DFT results

Calculations on trigonal BeCdSeTe (P3m1) with PET-MAD-S 1.6 (machine-learned potential) yield a mean atomic volume of 25.6 Å3/atom.
With GFN1-xTB (tight binding), we obtain for hexagonal BN (P-6m2) a mean atomic volume of 9.3 Å3/atom. Experimentally, BN (F-43m) has a volume of 5.91 Å³/atom (diffraction).
Calculations on monoclinic Sr3Ge2As4 (P21/c) (-1% biaxial strain in the (001) plane) with DFT-PBEsol yield a mean atomic volume of 26.6 Å3/atom. Experiment gives unstrained Sr3Ge2As4 (P21/c) a volume of 27.21 Å³/atom (diffraction).
With PET-MAD-S 1.6+D3(BJ) (machine-learned potential), we obtain for CuPt-ordered In2PAs (R3m) a mean atomic volume of 26.6 Å3/atom.
With MACE-MPA-0 (machine-learned potential), we obtain for orthorhombic Li3PO4 (Pnma) a mean atomic volume of 10.3 Å3/atom. In experiments on it, the volume is 9.89 Å³/atom (diffraction).
With EAM (force field), we obtain for hexagonal TiCu (P-6m2) (at 7.5 GPa) (remark: doubtful: it relaxed to a cell whose proportions differ from the given one's by over 8%) a mean atomic volume of 14.1 Å3/atom. When TiCu (P4/mmm) at ambient pressure is measured, the volume is 14.08 Å³/atom (diffraction).
With SevenNet-0 (machine-learned potential), we obtain for orthorhombic LiHgPO4 (Pnma) a mean atomic volume of 12.6 Å3/atom. As measured, LiHgPO4 (P-421m) has a volume of 12.14 Å³/atom (293 K, diffraction).
Calculations on trigonal Al2GaN3 (P3m1) with CHGNet 0.3.0 (machine-learned potential) yield a mean atomic volume of 11.0 Å3/atom.
Calculations on monoclinic GaAlN2O8 (C2) (-1.6% biaxial strain in the (001) plane) with DFT-PBE yield a mean atomic volume of 10.9 Å3/atom.
Calculations on orthorhombic SrCaSi (Pnma) with PET-OMAD-S (machine-learned potential) yield a mean atomic volume of 29.2 Å3/atom. In the lab, it shows a volume of 30.63 Å³/atom (diffraction).
Calculations on trigonal Sn3Si (P3m1) with PET-MAD-S 1.6 (machine-learned potential) yield a mean atomic volume of 31.3 Å3/atom.
Calculations on η-Zr4Ru2N with LAK yield a mean atomic volume of 17.5 Å3/atom.
Calculations on tetragonal ZrPtGe (P42/mmc) with DFT-PBEsol yield a mean atomic volume of 19.8 Å3/atom. In experiments on ZrPtGe (Pnma), the volume is 16.91 Å³/atom (295 K, diffraction).
Calculations on orthorhombic HgCd3S2Se2 (Pmm2) with Stillinger-Weber (force field) yield a mean atomic volume of 26.3 Å3/atom.
Calculations on cubic MnNi2Si (Fm-3m) with DFT-PBEsol yield a mean atomic volume of 11.1 Å3/atom.
With MACE-MPA-0 (machine-learned potential), we obtain for monoclinic Ag3Cu3Sn2 (Pm) (+3% biaxial strain in the (001) plane) a mean atomic volume of 17.5 Å3/atom.
With PET-OMat-S (machine-learned potential), we obtain for cubic La2MnFeO6 (Fm-3m) a mean atomic volume of 12.1 Å3/atom.
Calculations on Li2AgH3 (C2/m) with SevenNet-0+D3(BJ) (machine-learned potential) yield a mean atomic volume of 8.1 Å3/atom.
With MS2, we obtain for Rb2SiF6 (Fm-3m) a mean atomic volume of 16.8 Å3/atom.
With PET-OMat-S (machine-learned potential), we obtain for monoclinic PdFe (C2/m) a mean atomic volume of 12.7 Å3/atom.
With vdW-DF-cx, we obtain for orthorhombic GeSi2O6 (C222) a mean atomic volume of 14.7 Å3/atom.
Calculations on β-GaSe (+1.6% biaxial strain in the (0001) plane) with r²SCAN+D3(BJ) yield a mean atomic volume of 25.1 Å3/atom. As measured, unstrained GaSe (P63/mmc) has a volume of 24.13 Å³/atom (diffraction).
With MACE-MPA-0+D3(BJ) (machine-learned potential), we obtain for rhombohedral Ga3Al2N5 (R3m) a mean atomic volume of 11.0 Å3/atom.
Calculations on rhombohedral Co4InP10 (R3m) with DFT-PBE yield a mean atomic volume of 16.3 Å3/atom.
With DFT-PBE, we obtain for orthorhombic Ta2AlGe (Immm) a mean atomic volume of 16.9 Å3/atom.
With DFT-PBEsol, we obtain for monoclinic BaBiO3 (C2/m) (-1.2% biaxial strain in the (010) plane) a mean atomic volume of 16.2 Å3/atom. Experimentally, unstrained BaBiO3 (C2/m) has a volume of 16.42 Å³/atom (diffraction).
Calculations on CuCoTiO4 (Imma) (-0.5% biaxial strain in the (001) plane) with PET-OMAD-S (machine-learned potential) yield a mean atomic volume of 9.8 Å3/atom.
With PBE+U, we obtain for orthorhombic KCrVO5 (Pmn21) a mean atomic volume of 15.4 Å3/atom.
Calculations on trigonal In2Ga3YN6 (P3m1) (+1.5% biaxial strain in the (0001) plane) with DFT-PBEsol yield a mean atomic volume of 14.0 Å3/atom.
With PET-OMat-S (machine-learned potential), we obtain for trigonal LaScO3 (P3m1) a mean atomic volume of 14.2 Å3/atom. When LaScO3 (Pnma) is measured, the volume is 13.31 Å³/atom (diffraction).
With DFT-PBE, we obtain for Ta2VN3 (P-6) a mean atomic volume of 10.9 Å3/atom.
Calculations on monoclinic Sc3Y2Al3N8 (Cm) (-0.8% biaxial strain in the (010) plane) with PET-OMat-S+D3(BJ) (machine-learned potential) yield a mean atomic volume of 11.1 Å3/atom.